Computed values

At the r2SCAN meta-GGA level, Ta₅Mo (P2/m) shows a partial DOS of Ta 5d states at EF per eV and Ta atom of 0.91 and a partial DOS of Mo 4d states at EF per eV and Mo atom of 0.53.

At the r2SCAN+rVV10 level, K₃Sc₂UTe₆ (C2/m) shows an enthalpy of formation of -1.40 eV/atom.

According to r2SCAN meta-GGA, SrZrO₃ (Pnma) has a bulk modulus K of 160 GPa. As measured, it has a bulk modulus of 157 GPa (powder, quoted from McKnight et al. and Knight and Bull).

At the r2SCAN+rVV10 shifted to the HSE06 gap level, AmBrCl₂ (Pm) shows a calculated blueshift of the absorption onset from the bandgap of 0.01 eV, an absorption threshold for vertical transitions at α = 10 μm⁻¹ of 2.51 eV, a coefficient of direct absorption for 589 nm light of 0.00 per μm and a η_max of an ideal 0.5 μm thick solar cell (direct transitions only) of 12.1 %.

According to r2SCAN+U, Li2NiCr3O8 (R-3m) has an enthalpy of formation of -2.01 eV/atom.

At the r2SCAN+rVV10 level, BaAu₂GeSe₂S₂ (C2) shows a number of electrons in occupied 5p states per Ba atom of 6.0, an occupied Ba 5p band center relative to the valence band maximum of -13.48 eV, a number of electrons in occupied 5d states per Au atom of 9.6, an occupied Au 5d band center relative to the valence band maximum of -3.67 eV, a number of electrons in occupied 4s states per Ge atom of 1.3 and an occupied Ge 4s band center relative to the valence band maximum of -10.62 eV.

At the r2SCAN meta-GGA level, SrHfZn₄ (P6/mmm) shows a bulk modulus K of 68 GPa.

According to r2SCAN meta-GGA, SrZnTeO₅ (C2/c) has a hole effective mass along the b axis of 1.9 m0, a m*h (∥ [101]) of 3.0 m0 and a hole effective mass at 4° from [101̄] of 4.5 m0.